Simulation summary

crystal & symmetry & case & theory & remark & highest-frequency Γ mode without LO–TO splitting [1/cm] & measured \\
\hline
NiAs-type TiSb & #194 & - & HSE & without LO-TO splitting & 249 & - \\
UCuSb & #194 & - & MACE-MPA-0 (machine-learned potential) & without LO-TO splitting & 120 & - \\
LiMnZrS$_4$ & #74 & - & PET-OMat-S (machine-learned potential) & doubtful: it relaxed to a cell whose proportions differ from the given one's by over 8%; without LO-TO splitting & 380 & - \\
BaBiLiSSe$_2$ & #63 & - & SevenNet-l3i5+D3(BJ) (machine-learned potential) & without LO-TO splitting & 311 & - \\
GaYN$_2$ & #164 & - & MACE-MPA-0+D3(BJ) (machine-learned potential) & without LO-TO splitting & 585 & - \\
C$_{18}$H$_{12}$N$_2$O$_2$ & #5 & pressurized to 6 GPa & r²SCAN+D3(BJ) & without LO-TO splitting & 3305 & - \\
In$_3$GaAs$_2$Sb$_2$ & #25 & - & PET-OMat-S (machine-learned potential) & without LO-TO splitting & 210 & - \\
C$_2$H$_4$N$_2$S$_2$ & #14 & pressurized to 4 GPa & PET-OMat-S+D3(BJ) (machine-learned potential) & without LO-TO splitting & 3032 & - \\
ZnAl$_2$O$_4$ & #111 & - & MACE-MPA-0 (machine-learned potential) & without LO-TO splitting & 692 & ZnAl2O4 (Fd-3m): highest zone-centre phonon 758 cm⁻¹ (single crystal, Raman) \\
Ba$_5$AgZn$_4$ & #123 & - & PET-MAD-S 1.6 (machine-learned potential) & without LO-TO splitting & 112 & - \\
CdAlCl$_5$ & #71 & - & optB88-vdW & without LO-TO splitting & 347 & - \\
SrBa$_2$PbTe$_4$ & #10 & - & r²SCAN & without LO-TO splitting & 128 & - \\